First-principles data

* Nb3VC2 (P3m1), N substituting for C (next to 6 Nb), 25% N: PBE calculated HOMO-LUMO gap 0.000 eV
* rhombohedral TaTi4C5 (tantalum titanium carbide) (R-3m, rhombohedral): PBEsol a 3.066 Å, lattice parameter c 37.37 Å
* monoclinic Ga3PAs2 (Cm, monoclinic), cadmium-on-gallium substitution (site 3 of 4), dopant: Cd, 16.7%: r²SCAN a 6.881 Å, b-axis lattice constant 11.95 Å, lattice parameter c 7.005 Å, average nearest-neighbor distance at the 4-coordinate dopant site 2.571 Å, ΔV/V (per-atom volumes) 3.439 %
* trigonal Bi5SbTe6 (P3m1, trigonal), neutral bismuth-site vacancy (site 2 of 5), relative to the pure elements, supercell of 36 atoms: PBE+D3(BJ) (remark: doubtful) E_f 1.93 eV
* hexagonal KS (potassium sulfide) (P-62m, hexagonal), bromine-on-sulfur substitution (site 2 of 2), dopant: Br, 5.56%: PBE0 calculated max. energy gap near EF 2.273 eV, calculated HOMO-LUMO gap 1.255 eV
* monoclinic ScBiSb2Te6 (Pm, monoclinic), 2D sheet, 1-layer-thick film: PET-OMAD-S+D3(BJ) (machine-learned potential) cleavage energy 0.71 J/m^2
* monoclinic In4Se3S (Cm, monoclinic): PBE+D3(BJ) enthalpy of formation -0.50 eV/atom
* trigonal HfTiO4 (hafnium titanium oxide) (P321, trigonal): PBEsol average ε∞ 2.789, direction-averaged n(0) 1.670, refractive index difference ne − no -0.004 [measured: HfTiO4 (orthorhombic, Pbcn): refractive index = 2.2 (film, at 550 nm, annealed, XPS Hf:Ti 0.38:0.62)]
* rhombohedral RuFeBr6 (ruthenium iron bromide) (R3, rhombohedral), 2D sheet, number of layers: 2: rev-vdW-DF2 average DOS within approximately ±0.2 eV of the Fermi level 1.201 states/eV per atom, spin polarisation of the electronic states near the Fermi level -18.37 %, maximum local spin moment 3.580 Bohr magnetons
* trigonal MoWCSi (P31m, trigonal): SCAN (remark: doubtful: it includes the strain energy of another functional's geometry) enthalpy of formation 0.02 eV/atom
* MgCd2O3 (P3m1), (11-20) surface, 3.4 Å film: HSE06@PBE calculated band gap 3.13 eV
* cubic Mg3ZnO4 (magnesium zinc oxide) (P-43m, cubic): PBE0@PBE calculated band gap 5.20 eV
* SnGeSe2 (P21/m), sheet, 2 layers: rev-vdW-DF2 mean nearest-neighbour distance 2.629 Å, thickness d from the bottommost to the topmost atom 8.418 Å, average spacing between adjacent layers 5.760 Å
* tetragonal CdPb3S2Se2 (I4/mmm, tetragonal): PBEsol Debye temperature derived from elastic moduli 217.9 K
* B11 TiAg (P4/nmm, tetragonal): PBEsol average volume per atom 16.6 Å³ per atom [measured: TiAg (P4/mmm): volume = 17.17 Å³/atom (diffraction)]
* CaLaCu4Ge4 (C2/m): PBE a 11.10 Å, b-axis lattice constant 4.204 Å, lattice parameter c 8.383 Å
* rhombohedral LaAlO3: GW (G0W0 from PBE) calculated band gap 5.83 eV [measured: band gap = 5.6 eV (single crystal, optical measurement)]
* monoclinic Bi3SbSe3Te3 (Pm, monoclinic), 2D sheet, 1-layer-thick film: PBE+D3 (remark: doubtful) CBM depth below vacuum 4.79 eV
* trigonal In2NAs (P3m1, trigonal), (11-20) surface, d_slab = 7.7 Å: PBEsol mean nearest-neighbour distance 2.232 Å, geometric slab thickness excluding atomic radii 7.171 Å, closest atom–atom distance 2.066 Å
* wurtzite InP (P63mc), (10-10) surface, 10.9 Å film: PBE surface energy σ 0.51 J/m^2 [measured: InP (F-43m): surface energy = 0.86 J/m² (single crystal, (110) face, indentation bend fracture)]
* wurtzite ZnS (P63mc, hexagonal): HSE06@PBE calculated max. energy gap near EF 3.307 eV, calculated HOMO-LUMO gap 3.307 eV [measured: band gap = 3.91 eV (2H, 2 K, gap at Gamma)]
* rhombohedral Hf4C3N (R-3m, rhombohedral), (11-20) surface, d_slab = 6.6 Å: PBE average DOS within approximately ±0.2 eV of the Fermi level 0.328 states/eV per atom
* Zr2N (P42/mnm), (100) surface, 13.4 Å film: PBEsol work function 3.35 eV
* ScFeO3 (R32), Pt substituting for Sc, 1 in 8: PBE (remark: not the ground state) a 5.245 Å, lattice parameter c 14.17 Å, average nearest-neighbor distance at the 6-coordinate dopant site 2.052 Å, ΔV/V (per-atom volumes) -0.237 %
* tetragonal CdZnO2 (cadmium zinc oxide) (P-4m2, tetragonal), neutral zinc-site vacancy, calculated in a cell of 32 atoms: PBE average outward relaxation of the first-neighbor shell around the defect 0.404 Å, maximum atomic displacement in the host lattice 0.406 Å
* B27 TiSi, (001) surface, d_slab = 10.0 Å: PBE mean nearest-neighbour distance 2.471 Å, geometric slab thickness excluding atomic radii 9.213 Å, closest atom–atom distance 2.385 Å
* tetragonal HfSnO4 (hafnium tin oxide) (I41/amd, tetragonal), (110) surface, d_slab = 9.6 Å: PBE0@PBE CBM depth below vacuum 4.54 eV
* tetragonal Sc4InN5 (scandium indium nitride) (I4/mmm, tetragonal), (110) surface, d_slab = 9.0 Å: r²SCAN surface energy σ 1.25 J/m^2
* WGeSi (I4mm), (110) surface, 4.6 Å film: rev-vdW-DF2 (remark: doubtful: it includes the strain energy of another functional's geometry) surface energy σ 2.04 J/m^2
* monoclinic HfSnS4 (hafnium tin sulfide) (C2/m, monoclinic), 2D sheet, number of layers: 2: PBE+D3(BJ) CBM depth below vacuum 6.20 eV
* monoclinic Ba2ZnO3 (barium zinc oxide) (C2/c, monoclinic): PBEsol average volume per atom 17.0 Å³ per atom [measured: volume = 17.36 Å³/atom (diffraction)]
* α-HgI2 (P42/nmc), sheet, 3 layers: HSE06@PBE ionisation energy 6.59 eV